In experiments on LiZn (Fd-3m), the volume is 15.14 Å³/atom (diffraction). At the PET-OMat-S (machine-learned potential) level, LiZn [Pm-3m, cubic] shows a cell volume per atom of 14.7 Å^3/atom.
At the PBE level, AlGa₄In₃As₈ [Pm, monoclinic] (+2% biaxial strain in the (001) plane, other dimensions held) shows a strain energy E_s of 7.879 meV/atom and an average in-plane stress (tensile positive) of 2.428 GPa.
At the MACE-MPA-0 (machine-learned potential) level, Ge3Si3N8 [C2] (+2.4% uniaxial strain along [001]) shows a cell volume per atom of 10.8 Å^3/atom.
According to PET-OMAD-S (machine-learned potential), SnSi₅ [Imm2, orthorhombic] has a softest optical mode frequency at q = 0 (negative if unstable) of 80.90 cm⁻¹.
According to PBEsol, PtMn3 [Pm-3m] (remark: not the ground state) has a bulk modulus of 293 GPa.
According to PBEsol, Nb₂Hf₃CN₄ [R-3m, rhombohedral] has a formation enthalpy of -1.50 eV/atom.
At the PBEsol level, SnGeSi2O8 [Immm] (+3% shear strain between [001] and [100]) shows a calculated lowest direct band-gap energy E_dir of 2.439 eV.
At the PBEsol level, cubic perovskite AlLaO₃ (-1.5% uniaxial strain along [111]) shows a strain energy E_s of 3.100 meV/atom and a σ (uniaxial, tension positive) of -5.945 GPa.